LDA gives Ni4SeTe3 (R3m) a density of states within about 0.2 eV of the Fermi energy of 0.911 states/eV per atom.
r²SCAN gives FeCo2Zn (No. 225) a crystal density of 8.718 g/cm^3, a mean nearest-neighbor separation of 2.455 angstrom, a unit cell dimension a of 5.669 angstrom and an average distance from the Fe site to its 8 nearest neighbors of 2.455 angstrom.
TM predicts that W3GeSi2 (No. 123) (remark: doubtful: it includes the strain energy of another functional's geometry) has a formation enthalpy of 0.1 eV per atom.
GGA-PBEsol gives AlB4N5 (No. 44) (remark: without LO-TO splitting) a highest phonon wavenumber at q = 0 (without LO–TO splitting) of 1141 cm-1.
r²SCAN+D3(BJ) gives Zr2SSeTe2 (P3m1) (+1.6% uniaxial strain along [11-20]) (remark: without LO-TO splitting) a highest phonon wavenumber at q = 0 (without LO–TO splitting) of 309 cm-1.
PET-MAD-S 1.6 (machine-learned potential) gives RhAgCu4 (No. 216) (remark: without LO-TO splitting) a highest phonon wavenumber at q = 0 (without LO–TO splitting) of 376 cm-1.
Experimentally, ZnO (phase not stated) has a band gap of 3.37 eV (intrinsic ZnO). AM05 gives rock-salt ZnO (Fm-3m) a computed bandgap of 1.0 eV.
HSE06+D3(BJ) predicts that TiMo3S6Te2 (No. 156) (using the ZrMo3S6Te2 cell parameters) has a computed bandgap of 0.0 eV.
Measurements on unstrained BP (zinc blende, F-43m) find a highest zone-centre phonon of 794 cm⁻¹ (300 K, Raman scattering). GGA-PBEsol gives c-boron monophosphide (shear strain of +3% between the [110] and [001] directions) (remark: without LO-TO splitting) a highest phonon wavenumber at q = 0 (without LO–TO splitting) of 825 cm-1.
HISS gives SnSiGe2 (No. 156) a computed lowest direct bandgap of 0.411 eV.
r²SCAN predicts that NaRhS2 (R-3m) has a formation enthalpy of -0.7 eV per atom.
HSE12s gives CoNiB2 (No. 38) a lowest Γ-point phonon frequency excluding acoustic modes (imaginary reported as negative) of 250.9 cm-1.